DFT results

At the PET-OMat-S (machine-learned potential) level, Nb2VZn (P4/mmm) shows a lowest optical phonon at the zone centre (negative if imaginary) of 125.2 cm⁻¹.

At the GGA-PBEsol level, LaMo2Si2C (P4/mmm) shows an elastic constant C33 of 300.9 GPa, an elastic constant C44 of 97.26 GPa, a Poisson's ratio (Hill average) of 0.247, a longitudinal speed of sound in a polycrystal of 6.877 km/s, a transverse speed of sound in a polycrystal of 3.987 km/s and an elastic Debye temperature of 522.9 K.

At the HSE level, ZnCd2Ge3As6 (C2) shows a volume of 24.5 Å³/atom.

According to r²SCAN, PdPtGe (P4/nmm) (lattice parameters set to PdNiGe values) has a mean distance to the nearest neighbour of 2.341 Å and a mean distance from the Pt site to its 8 nearest neighbours of 2.504 Å.

According to r²SCAN, RbBeBr3 (Cmc21) has a mean electronic relative permittivity of 2.745 and a long-wavelength refractive index (mean over directions) of 1.657.

At the HSE level, YIrNiP2 (I-4m2) shows an energy of formation of -1.05 eV/atom.

According to GGA-PBEsol, ScIn2N3 (P-3m1) ((0001) in-plane biaxial strain of -1.5%) (remark: doubtful) has a mean electronic relative permittivity of 9.383 and a long-wavelength refractive index (mean over directions) of 3.063.

At the r2SCAN+D3(BJ)-ATM level, FrAuSe (Cmcm) (on the lattice of FrAuS) shows a static permittivity of 6.9.

At the r²SCAN level, Hf2Ge (I4/mcm) shows a resistivity from phonons at 300 K (in the basal plane) of 35.41 μΩ cm, a resistivity from phonons at 300 K (along c) of 13.43 μΩ cm, an electron-phonon coupling constant λ of 0.290 and an electrons' mean free path at 300 K of 9.464 nm. Experiment gives Hf2Ge (I4/mcm) a resistivity of 40 μΩ cm (polycrystal, 293 K, four-probe).

At the LDA level, PdIrGe (P4/nmm) shows an energy of formation of -0.24 eV/atom.

At the r2SCAN+D3(BJ) level, ZrS2 (R-3m) ((0001) in-plane biaxial strain of +1.5%) shows a volume of 23.7 Å³/atom.

According to HSE, Sc3Se2SF3 (R32) has a theoretical smallest direct gap of 1.969 eV.

According to PET-OMat-S (machine-learned potential), ScZrRuFe (F-43m) ((001) in-plane biaxial strain of -0.75%) has a volume of 16.1 Å³/atom.

According to PET-OMat-S (machine-learned potential), GdCuMnGe2 (I-4m2) has a volume of 17.6 Å³/atom.

According to HSE, Y3CoNi2 (P4/mmm) (remark: without LO-TO splitting) has a top optical phonon of 172 cm-1.

According to r²SCAN, KAgTiF6 (P312) has a density of 3.312 g/cm³, a mean distance to the nearest neighbour of 2.030 Å, a lattice constant a of 5.915 Å and a mean distance from the Ti site to its 6 nearest neighbours of 1.877 Å.

According to GGA-PBEsol, Li3SbS3Te (R3m) has an elastic constant C13 of 6.07 GPa, an elastic constant C33 of 12.06 GPa, an elastic constant C44 of 6.59 GPa, a Poisson's ratio (Hill average) of 0.265, a longitudinal speed of sound in a polycrystal of 2.395 km/s and a transverse speed of sound in a polycrystal of 1.354 km/s.

At the r2SCAN+D3(BJ) level, ZrMoS4 (R3m) shows a volume of 19.9 Å³/atom.

According to WC, Sr2Ge (Fm-3m) (remark: doubtful: the gap is so narrow that the bands may be inverted) has a mean electron mass of 0.51 m_e.

At the SOGGA level, LiAl2 (Fm-3m) shows a volume of 17.1 Å³/atom.

According to HSE, TiIr (Cmmm) (-0.75% biaxial strain in the (001) plane) (remark: without LO-TO splitting) has a top optical phonon of 334 cm-1.

At the GGA-PBEsol level, CdPbPAs (R3m) shows an elastic Debye temperature of 184.6 K.

According to GGA-PBEsol, Mg2CdSc6Hg3 (Cmmm) (lattice parameters set to Mg2CdSc6Zn3 values) has a lowest optical phonon at the zone centre (negative if imaginary) of 48.88 cm⁻¹.

At the HSE12 level, L12 TaIr3 (Pm-3m) (external pressure of 2 GPa) shows a density of states within about 0.2 eV of the Fermi level of 0.190 states/eV per atom and a mean Fermi velocity of 9.095 10⁵ m/s.